Computed values

When Pd3FeAg2 [P4/mmm, No. 123] is calculated with DFT-HSE06, the V/N is 15.6 Å³/atom.
We ran DFT-PBEsol on MgCd3Hg2Te6 [P3m1, No. 156] (+3.6% uniaxial strain along [1-100]) and found that its V/N is 34.6 Å³/atom.
When RbKCd2As2 [P4mm] is calculated with DFT-PBEsol, the V/N is 27.8 Å³/atom.
We ran DFT (LDA) on TiPtSi [F-43m, No. 216] (at 8 GPa) and found that its V/N is 15.7 Å³/atom.
We ran DFT-r2SCAN on KAlSe2O8 [C2/m, No. 12] and found that its V/N is 14.2 Å³/atom.
We ran rVV10 on Re3S5Se [P3m1, No. 156] and found that its V/N is 18.9 Å³/atom.
We ran TM on AlN [F-43m] and found that its V/N is 10.4 Å³/atom. Experiment gives AlN (P63mc) a volume of 10.43 Å³/atom (diffraction).
We ran rev-vdW-DF2 on SnH [R-3m, No. 166] and found that its V/N is 19.7 Å³/atom.
We ran rVV10 on antimony(III) selenide [C2/m, No. 12] and found that its V/N is 28.2 Å³/atom. In experiments on Sb2Se3 (Pnma), the volume is 26.92 Å³/atom (diffraction).
When Cu2InAlSe4 [I-4, No. 82] is calculated with PET-MAD-S 1.6 (machine-learned potential), the V/N is 23.1 Å³/atom.
We ran DFT-PBEsol on MoPt3Al2 [P4/mmm, No. 123] and found that its V/N is 14.4 Å³/atom.
When ScAuSe2 [R-3m, No. 166] is calculated with BEEF-vdW, the V/N is 27.2 Å³/atom.
When CuAu-ordered GaAlN2 [P-4m2] (at 3 GPa) is calculated with DFT-PBEsol, the V/N is 10.8 Å³/atom.
When Rh3Sn [I4/mmm, No. 139] (-3% biaxial strain in the (100) plane) is calculated with DFT-r2SCAN, the V/N is 14.7 Å³/atom.
We ran DFT-PBEsol on Al6MoWCo4 [I4/mmm, No. 139] and found that its V/N is 12.5 Å³/atom.
When Pd3Au [Pmm2, No. 25] is calculated with DFT-PBEsol, the V/N is 15.2 Å³/atom.
We ran DFT-r2SCAN on ordered LaGe0.5Si0.5 [Amm2, No. 38] and found that its V/N is 26.5 Å³/atom.
We ran r²SCAN+D3(BJ) on titanium nitride bromide [R-3m, No. 166] (-2% uniaxial strain along [11-20]) and found that its V/N is 15.9 Å³/atom. Measurements on unstrained TiNBr (Pmmn) find a volume of 18.26 Å³/atom (diffraction).
We ran N12 on K4PdPtS4 [Cm, No. 8] and found that its V/N is 24.5 Å³/atom.
When ordered Ba0.5Sr0.5As [P-6m2, No. 187] is calculated with OFR2, the V/N is 32.7 Å³/atom.
We ran DFT-r2SCAN on InGa3N2As2 [R3m] and found that its V/N is 17.9 Å³/atom.
We ran revTPSS on RuRh3Ga4 [P4/mmm] and found that its V/N is 13.4 Å³/atom.
When bromellite (beryllium monoxide) is calculated with PET-OMat-S (machine-learned potential), the V/N is 7.1 Å³/atom. Measurements on BeO (P63mc) find a volume of 6.90 Å³/atom (diffraction).
We ran DFT-PBEsol on MoIr2CuAl4 [P4mm, No. 99] and found that its V/N is 13.6 Å³/atom.
We ran SevenNet-0 (machine-learned potential) on Ge2AsP [I41md] and found that its V/N is 20.3 Å³/atom.
When InGeTe3 [P-31m, No. 162] is calculated with HSE06+D3(BJ), the V/N is 29.6 Å³/atom.
When TaPt [Pmma, No. 51] is calculated with r²SCAN+SOC, the V/N is 16.2 Å³/atom.
We ran MACE-MPA-0+D3(BJ) (machine-learned potential) on zinc metagermanate [Amm2, No. 38] and found that its V/N is 14.6 Å³/atom.
When CsLiCdTe2 [I-4m2] is calculated with DFT-HSE06, the V/N is 34.6 Å³/atom.
We ran DFT-r2SCAN on EuMoCoP2 [I-4m2, No. 119] (remark: doubtful: it relaxed to a cell whose proportions differ from the given one's by over 8%) and found that its V/N is 17.4 Å³/atom.
When Ba2Rh2Zn [R-3m, No. 166] is calculated with SevenNet-0 (machine-learned potential) (remark: doubtful: it relaxed to a cell whose proportions differ from the given one's by over 8%), the V/N is 35.8 Å³/atom.
When FePt2Ni [P4/mmm] (-0.75% uniaxial strain along [001]) is calculated with DFT-PBEsol, the V/N is 13.2 Å³/atom.